First-principles data

With MACE-MPA-0 (machine-learned potential), we obtain for V2Co2RhPt (Pm) a mean atomic volume of 13.0 Å3/atom.

In experiments on NbRh3 (Pm-3m), the volume is 14.43 Å³/atom (diffraction). Calculations on NbRh3 (Pm-3m) with r2SCAN yield a mean atomic volume of 14.5 Å3/atom.

Calculations on Zr12AlIn5N6 (No. 189) with r2SCAN yield a mean atomic volume of 17.3 Å3/atom.

Calculations on ordered NbCoSi0.5Ge0.5 (No. 115) with OFR2 yield a mean atomic volume of 14.7 Å3/atom.

With r2SCAN, we obtain for ordered Fe3Al0.5In1.5Si3 (No. 1) a mean atomic volume of 13.3 Å3/atom.

With PET-MAD-S 1.6 (machine-learned potential), we obtain for ordered Cs0.5K2.5H2F (No. 12) a mean atomic volume of 22.3 Å3/atom.

With MACE-MPA-0 (machine-learned potential), we obtain for MnAgIn2SeS3 (No. 8) a mean atomic volume of 25.8 Å3/atom.

With r2SCAN, we obtain for Sc2Rh4ZnIn (C2/m) a mean atomic volume of 15.6 Å3/atom.

With PBEsol, we obtain for NaLiMnI3Br (No. 1) a mean atomic volume of 37.4 Å3/atom.

With r2SCAN, we obtain for V2Mn3CoSi2 (R3m) a mean atomic volume of 11.0 Å3/atom.

With PBEsol, we obtain for AgAu3Hg4Se4 (No. 2) a mean atomic volume of 25.6 Å3/atom.

With PBEsol, we obtain for V6CuP (No. 143) a mean atomic volume of 12.3 Å3/atom.

With B3PW91, we obtain for MgHg2Se2S (No. 1) a mean atomic volume of 27.4 Å3/atom.

With PBE0+SOC, we obtain for HgGa2Se2 (C2/m) (remark: doubtful: it relaxed to a cell whose proportions differ from the given one's by over 8%) a mean atomic volume of 29.5 Å3/atom.

With LDA, we obtain for Y2Fe2Ga (No. 10) a mean atomic volume of 18.0 Å3/atom.

Calculations on Al8Si (I4/mmm) with PET-OMat-S (machine-learned potential) yield a mean atomic volume of 16.1 Å3/atom.